Computed values

| Compound | Symmetry | Functional | Remark | Formation energy [eV/atom] | experimental value |
|---|---|---|---|---|---|
| Cr3C2 | Pnma | rVV10 | - | -0.03 | formation enthalpy -0.182 eV/atom (orthorhombic, 298 K) |
| HfRh | Pm3̄m | SCAN | - | -0.94 | formation enthalpy -0.9929 eV/atom (experimental value quoted from Topor and Kleppa) |
| Fe₂MnGa | Fm3̄m | revTPSS | - | -0.14 | - |
| Ga₄SnSe₇ | Pc | AM05 | - | -0.56 | - |
| antimonselite (antimony triselenide) | - | DFT (PBEsol) | - | -0.25 | formation enthalpy -128.7 kJ/mol (298.15 K, weighted average of two determinations, calorimetry) |
| TlBiTe2 | R-3m | r²SCAN, corrected for spin-orbit coupling | - | -0.27 | - |
| Ni3(BO3)2 | Pnnm | HSE06+D3 | D3 may have made this false | -1.97 | - |
| scheelite hafnium germanate | - | revPBE | - | -2.35 | - |